Calculated properties

With SCAN+rVV10, we obtain for Ruddlesden-Popper Sr2TiO4 (biaxial ε∥ = +1%, (110) plane) a calculated E_gap of 2.4 eV. Measurements on unstrained Sr2TiO4 (I4/mmm) find a band gap of 3.25 eV (powder, photoelectrochemical photocurrent spectrum).